Simulation summary

formula & symmetry & system & experiment & method & calculated E_g [eV] \\
\hline
Cs2ZrCl6 & P-3m1 & - & Cs2ZrCl6 (Fm-3m): optical gap 4.77 eV (nanostructure, UV-visible absorption onset) & HSE06 & 5.0 \\
MgPdCuGe & F-43m & - & - & GAM & 0.0 \\
ordered SrZr0.5Ti0.5O3 & C2/m & - & - & HSE06 & 4.2 \\
MgCdAt4 & I41/a & - & - & r²SCAN+D4 & 2.0 \\
Ca3Cd2 & P-3m1 & on the lattice of Ca3Ag2 & - & r²SCAN & 0.0 \\
ordered TiRhAs0.5P0.5 & P-4m2 & - & - & HSEsol & 1.6 \\
ordered ScAl0.5Ga0.5 & Fm-3m & - & - & LDA & 0.0 \\
ZnIn4N4S & R3m & - & - & optB88-vdW & 0.0 \\
HfMo2O8 & P-3m1 & - & - & PBE0-1/3 & 6.4 \\
ordered Mg0.5Cd0.5PbN2 & I-4 & - & - & HSE06 & 0.3 \\
AuNO2F6 & P2/m & at a pressure of 2 GPa & - & LDA & 1.8 \\
Pt4Ge & Cmmm & - & - & HSE06 & 0.0 \\
TiZr2Al & I4/mmm & lattice parameters set to ScZr2Al values & - & HISS+SOC & 0.0 \\
SrMg2AsP & P3m1 & superlattice period 3 + 3 & - & r²SCAN & 1.6 \\
CdZn4Te5 & P3m1 & +2% biaxial strain in the (0001) plane & - & LDA & 0.7 \\
γ-Sr2GeSe4 & - & - & band gap 2.0 eV (optical) & HSE06 & 2.8 \\